DFT results

Compound, Space group, Case, Functional, Remark, Calculated energy band gap [eV], experiment
Te₁₁Se, "C2, monoclinic", -, DFT-PBEsol, -, 0.00, -
ordered W₀.₅Mo₀.₅O₃, "P4mm, tetragonal", uniaxially strained by -0.8% along [100], DFT-PBE, -, 0.19, -
Cs₂PdI₆, "I4/mmm, tetragonal", -, WC, -, 0.50, -
SrPbTi2O6, P4/mmm, P4/mmm order with 67% unlike pairs, DFT-PBEsol, doubtful: the cell's symmetry or starting geometry may have kept it from a lower structure, 1.48, Pb0.5Sr0.5TiO3 (alloy): optical gap 3.55 eV (film)
Ge₂As₂Te₅, "P3̄m1, trigonal", ε_biax = -1.2% in the (0001) plane, HSEsol, -, 0.62, -
InFeNP, "Pmm2, orthorhombic", ε_biax = +3% in the (001) plane, WC, -, 0.00, -
ordered Zr₀.₅Ti₀.₅O₂, "P2₁/m, monoclinic", P = 6 GPa, DFT-PBEsol, doubtful: the cell's symmetry or starting geometry may have kept it from a lower structure, 2.89, "Zr0.5Ti0.5O2 (alloy, Pbcn) at ambient pressure: band gap 3.65 eV (diffuse reflectance at room temperature)"
ordered InSe₀.₅S₀.₅, "P6̄m2, hexagonal", -, rev-vdW-DF2, -, 0.37, -
HfZr₆CN₆, "Cm, monoclinic", ε_biax = +0.75% in the (100) plane, DFT (LDA), -, 0.00, -
YTaO₄, "P4̄m2, tetragonal", P = 5 GPa, HSE06@PBE, -, 4.38, "YTaO4 (phase not stated): optical gap 5.1 eV (undoped, absorption and luminescence spectra)"
hexagonal BaCl₂, -, uniaxially strained by -1% along [0001], PBE0@PBE, -, 6.56, -
W₂MoO₉, "Cmmm, orthorhombic", -, DFT-PBEsol, -, 0.24, -
WO3, Pm-3m, -1.5% uniaxial strain along [111], PBE0@PBE, -, 2.77, WO3 (P21/c): band gap 2.8 eV (n-type)
rhombohedral CsGeCl3, R3m, "+1.5% uniaxial strain along [1-100], other dimensions held", HSE06@PBE, -, 2.88, -
WMoTe4, -, sheet, WC, -, 1.06, -
Sr2PbGeO6, P4/mmm, on the lattice of Sr2PbSnO6, DFT-PBEsol, -, 0.00, -
Al₂Se₂ClBr, "Pmm2, orthorhombic", ε_biax = +1.2% in the (001) plane, GW (G0W0@PBE), -, 2.58, -
ordered Hf₀.₅Ti₀.₅N, "P4/mmm, tetragonal", ε_biax = -1% in the (001) plane, revPBE, -, 0.00, -
YAlO₃, "R3̄c, rhombohedral", -, GW (G0W0@PBEsol), -, 7.24, -
TaVO₅, "I4mm, tetragonal", -, DFT-PBEsol, doubtful: the gap is so narrow that the bands may be crossed or inverted, 0.10, -
VGeSi, I4mm, -, SCAN, -, 0.00, -
perovskite-type RbNbO₃, "Amm2, orthorhombic", uniaxially strained by -2.4% along [001], GW (G0W0@PBE), -, 3.24, -
layered hexagonal AlN, -, -, DFT-PBEsol, -, 3.32, "AlN (wurtzite, P63mc): band gap 5.9 eV (300 K)"
BaCaYSbO₆, "F4̄3m, cubic", -, DFT (LDA), -, 3.34, -
TiVO₃, "R3̄, rhombohedral", -, rSCAN, not the ground state, 0.00, -
LiAlF₄, "Cmmm, orthorhombic", -, GW (G0W0@PBE), -, 12.13, -
LuScSi₂O₇, "C2, monoclinic", -, DFT-HSE06, -, 6.72, -
anatase IrO₂, -, -, DFT-HSE06, -, 0.00, "IrO2 (rutile, P42/mnm): band gap 0 eV (metallic, no gap)"
PbSi₅C₆, "P3m1, trigonal", -, PBE0, -, 1.62, -
In₂GaAlO₆, "R3, rhombohedral", -, DFT-PBE, -, 1.85, -
BiAlO₃, "R3m, rhombohedral", -, PBEsol+D3(BJ), -, 2.48, -
ordered W₀.₅Mo₀.₅S₂, -, "2D form, uniaxial ΔL/L0 = +0.5% along the in-plane direction orthogonal to a shortest lattice vector", WC, -, 0.00, -